Compound; Symmetry; System; Functional; Remark; Result; observed
rhombohedral perovskite CsGeBr3; -; -; DFT-LDA; doubtful; formation enthalpy -1.5 eV atom⁻¹; -
Mn2CrO6; -; Fe on the Cr site in a sheet, substitution level 1/4; DFT (PBE); -; energy of substitution 2.1 eV; -
TiRuSi; Pnma; (001) surface, 10.9 Å film; DFT (PBE); -; WF 3.6 eV; -
SrMg2FeH8; P-3m1; (10-10) surface, 7.8 Å film; DFT (PBE); doubtful; electron affinity (EA) 2.2 eV; -
NiAs-type ScTe; P6_3/mmc, #194; Ti on the Sc site, +1% biaxial strain in the (0001) plane, 1/18 doping; HSE06 hybrid DFT; -; "total spin magnetic moment of the cell 2.131 μB; largest local magnetic moment (spin contribution) 1.572 μB"; -
AgNaGeS3; P2_1, #4; -; rSCAN; -; theoretical Eg 1.8 eV; -
ordered PtTe0.5S1.5; P-3m1, #164; -; r²SCAN+D3(BJ); -; "mass per unit volume 8.142 g/cm^3; average nearest-neighbor distance ⟨dNN⟩ 2.437 angstrom; lattice constant a 7.273 angstrom; c 5.466 angstrom; average distance from S to its 3 nearest neighbors 2.394 angstrom; average distance from Te to its 3 nearest neighbors 2.682 angstrom"; -
ordered In0.75Ga0.25N; P3m1, #156; Al on the Ga site, substitution level 1/4; DFT (PBE); -; energy of substitution -1.6 eV; -
CuZn; R-3m; -; DFT (PBEsol); -; "electronic density of states near the Fermi level (within about 0.2 eV) 0.272 states/eV per atom; average Fermi velocity 11.55 10⁵ m/s"; -
WNbS3Te; P3m1, #156; neutral W vacancy defect, +0.8% biaxial epitaxial strain on (0001) (ordered-phase indexing), 24-atom simulation cell; rev-vdW-DF2; -; "mean outward displacement of first-shell atoms from the defect site -0.014 angstrom; maximum host-atom displacement Δr_max 0.270 angstrom"; -
WNb; Cmmm, #65; (010) face, 6.8-Å-thick slab; DFT (PBEsol); -; "average nearest-neighbor distance ⟨dNN⟩ 2.733 angstrom; height difference between the highest and lowest nuclei in the film 4.576 angstrom; minimum interatomic distance 2.686 angstrom"; -
GaAlS3; C2/m; (100) surface, 15.1 Å film; HSE06@PBE; -; electron affinity (EA) 5.0 eV; -
BiSbSeTe2; C2/m, #12; -; PBE+D3(BJ); -; average spacing between adjacent layers 9.842 angstrom; -
NbTiCN; P4/mmm, #123; neutral N vacancy defect, 32-site supercell, all Δμ = 0 relative to the elemental phases; rev-vdW-DF2; doubtful: it includes the strain energy of another functional's geometry; E_form 2.7 eV; -
Al2GaInSe6; P1, #1; -; MACE-MPA-0 (machine-learned potential); -; "transverse wave speed cT in a polycrystalline solid 2.034 km s⁻¹; θD from elastic constants 223.3 K"; -
AlGa2In2As5; Imm2, #44; (100) face, 6.2-Å-thick slab; PET-OMAD-S (machine-learned potential); -; surface energy σ 0.6 J/m²; -
orthorhombic NiTiSi; -; (001) face, 3.5-Å-thick slab; MACE-MPA-0 (machine-learned potential); -; surface energy σ 2.3 J/m²; -
TiTaRuCo; P4mm; -; DFT (PBEsol); -; magnetic moment per atom 0.3 μ_B/atom; -
In3PAsSb; Imm2, #44; -; DFT (PBE); -; θD from elastic constants 228.6 K; -
ZnO; F-43m; (110) surface, 4.9 Å film; DFT-LDA; -; electron affinity (EA) 4.8 eV; ZnO (phase not stated): electron affinity = 4.1 eV (from conduction band level)
Ti2SiGe; C2/m; Sb substituting for Si, 1 in 7; DFT-LDA; doubtful: it includes the strain energy of another functional's geometry; energy of substitution 0.6 eV; -
Mo4Se7Te; P3m1; neutral Se vacancy (site 3 of 7), 36-atom cell; PBE+D3(BJ); -; theoretical energy of the lowest unoccupied state relative to the highest occupied state 0.125 eV; -
AgO4I; I-42m, #121; (110) face, 7.4-Å-thick slab; DFT (PBE); -; "average nearest-neighbor distance ⟨dNN⟩ 1.892 angstrom; height difference between the highest and lowest nuclei in the film 6.200 angstrom; minimum interatomic distance 1.802 angstrom"; -
Pd7Se2; P21/c; -; DFT (PBEsol); -; volume 15 A^3/atom; volume = 15.45 Å³/atom (diffraction)